DFT results

PET-OMat-S (machine-learned potential) predicts that a (001)-oriented surface of LiCeSn$_2$ [Cmcm] (9.0 Å film) has a surface energy σ of 0.4 J/m2.
HSE predicts that Rb$_2$CaZn$_2$SeS$_3$ [Cm] (remark: doubtful) has a hole effective mass (harmonic mean over directions) of 0.729 m0.
r²SCAN gives a Hf-for-Cu substitution (HfCu) in Cu$_3$Sn [P6$_3$/mmc] (1 in 18) a mean density of states in a window of roughly ±0.4 eV centred on E$_F$ of 0.275 states/eV per atom.
TM predicts that CuIn [P6/mmm] has a mean density of states in a window of roughly ±0.2 eV centred on E$_F$ of 0.340 states/eV per atom.
r²SCAN gives a Sn-for-Ge substitution (SnGe) in Rh$_3$Ge$_2$ [P$\bar{3}$m1] (1 in 12) (remark: doubtful) a mean density of states in a window of roughly ±0.4 eV centred on E$_F$ of 0.305 states/eV per atom.
HSE predicts that a (110)-oriented surface of SrY$_4$In$_5$ [P4/mmm] (8.0 Å film) (remark: doubtful: it includes the strain energy of another functional's geometry) has a surface energy σ of 0.8 J/m2.
MS-B86bl gives Cd$_4$SnSTe$_2$Se$_2$ [C2/m] a theoretical E$_{gap}$ of 0.0 eV.
HSE gives a (100)-oriented surface of Co$_4$PtNi$_8$ [C2/m] (11.7 Å film) a mean density of states in a window of roughly ±0.2 eV centred on E$_F$ of 0.232 states/eV per atom, a spin polarization around the Fermi energy of -5.76 % and a maximum site-projected spin moment of 2.278 Bohr magnetons.
r2SCAN+rVV10 gives a neutral Se antisite on the S site (Se$_{\mathrm{S}}$) in MoVS$_2$Se$_2$ [P$\bar{6}$m2] (24-atom cell) a maximum atomic displacement in the host lattice of 0.039 angstrom.
LDA gives the (100) surface of CaMg2Cu4 [I4/mcm] (7.7 Å film) an electron work function of 3.6 eV.
WC gives the (11-20) surface of MgLaNi2As2 [P-3m1] (8.2 Å film) a mean density of states in a window of roughly ±0.2 eV centred on E$_F$ of 0.648 states/eV per atom.
r²SCAN predicts that Sr$_2$Ta$_2$O$_7$ [C2/m] has a volume of 18 Å³/atom. In the lab, Sr2Ta2O7 (Cmc21) shows a volume of 13.84 Å³/atom (diffraction).